DFT results

Compound  Space group  System  measured  Theory  Remark  Result
Pb5S4Se  R-3m  (11-20) surface plane, film 8.4 angstroms in thickness  -  PBE  -  electron affinity χ 3.32 eV
Cd5HgS6  Cm  (010) surface plane, film 12.6 angstroms in thickness  -  r2SCAN  -  calculated band-gap energy 1.63 eV
SrIrO3  Cmcm  neutral vacant oxygen site (Va_O) (4-fold site), 30-atom host supercell  -  r2SCAN+rVV10  -  DOS within ~0.4 eV of E_F 0.489 states/eV per atom
NiSi  -  thin (001)-oriented layer, thickness of about 11 Å, with substitution of the outermost Ni by Pd  -  LDA  -  electron work function 4.75 eV
RbKAl2F8  Cmmm  -  -  PBE  doubtful: it includes the strain energy of another functional's geometry  mixing energy relative to KAlF4 and RbAlF4 in the P4/mbm structure 1.164 meV per atom
CaMn2Ge2  I4/mmm  -  volume 18.92 Å³/atom (diffraction)  CHGNet 0.3.0 (machine-learned potential)  -  atomic volume 17.5 Å^3/atom
SrCaTi2O6  -  thin (100)-oriented layer, thickness of about 8 Å, with substitution of the outermost O by S  -  PBE0+D3(BJ)  -  VBM depth below vacuum 8.16 eV
SnSSe  P-3m1  under -0.8% of biaxial strain in the (0001) plane (on the ordered crystal's own axes)  SnSSe (alloy, P-3m1): band gap 1.59 eV (nanostructure, diffuse reflectance)  HSE06  -  calculated largest spacing between adjacent energy levels near the Fermi level 1.505 eV; calculated highest occupied to lowest unoccupied eigenvalue gap 1.505 eV
diamond cubic Si  -  (111) surface plane, slab thickness 9.5 Å, H-passivated  -  PBE  -  electron affinity χ 3.69 eV
GeSi2  P3m1  neutral Si vacancy (site 5 of 8), 48-atom cell, Ge-rich  -  PBE  -  formation energy E_f 2.98 eV
ZrTa5C6  P-3m1  neutral vacant tantalum site (Va_Ta) (site 1 of 3), vs. pure elements, 36 atoms/cell  -  r2SCAN  doubtful  formation energy E_f 5.32 eV
MoWSe6  P4cc  -  -  PBE+D3(BJ)  -  atomic volume 27.6 Å^3/atom
YVO4  I4_1/amd  (110) surface plane, film 5.0 angstroms in thickness  -  RPBE  -  electron affinity χ 4.24 eV
NbWCN  P3m1  Ta substituting for Nb, 11.1% Ta  -  rev-vdW-DF2  -  DOS within ~0.4 eV of E_F 0.250 states/eV per atom
InGaP2  P3m1  (11-20) surface plane, film 6.1 angstroms in thickness  bulk Ga0.5In0.5P (alloy, F-43m): band gap 1.9 eV (298 K, direct, random alloy (disordered Ga/In))  HSE06@PBE  -  calculated band-gap energy 1.76 eV
TiCo  Pm-3m  -  -  PET-OMat-S (machine-learned potential)  -  atomic volume 13.3 Å^3/atom
Al2PAs  P-4m2  Ge substituting for P, 25% Ge  -  LAK  -  calculated largest spacing between adjacent energy levels near the Fermi level 1.772 eV; calculated highest occupied to lowest unoccupied eigenvalue gap 0.000 eV
In4AsP3  Amm2  -  -  PET-OMat-S+D3(BJ) (machine-learned potential)  -  maximum phonon frequency at Γ (simulation cell) 316.9 cm-1
2H-WTe2  P6_3/mmc  two-dimensional crystal, 1L nanosheet  -  rev-vdW-DF2  -  VBM depth below vacuum 4.87 eV
anticotunnite Cs2Se  -  neutral hydrogen at an interstitial site (H_i), 24-atom host supercell, Cs-rich regime  -  PBE+D3(BJ)  doubtful: it includes the strain energy of another functional's geometry  formation energy E_f 1.47 eV
WMoSe2Te2  Pmn2_1  two-dimensional crystal, 2-layer  -  PET-MAD-S 1.6+D3(BJ) (machine-learned potential)  -  cleavage energy E_cl 0.47 J/m^2
TiSiC2  Cm  As substituting for C (site 3 of 10), 1 in 20  -  r2SCAN+D3(BJ)  -  calculated largest spacing between adjacent energy levels near the Fermi level 0.481 eV; calculated highest occupied to lowest unoccupied eigenvalue gap 0.261 eV
TiAl2GaO6  R3  -  -  SevenNet-l3i5 (machine-learned potential)  -  Hill shear modulus 91.29 GPa; polycrystalline Young's modulus (Hill) 240.3 GPa; C11 369.6 GPa; C12 180.0 GPa; C13 133.7 GPa; C33 337.2 GPa
AuSbS2  P4mm  two-dimensional crystal, 1L nanosheet  -  PBE+D3(BJ)  doubtful  electron work function 4.99 eV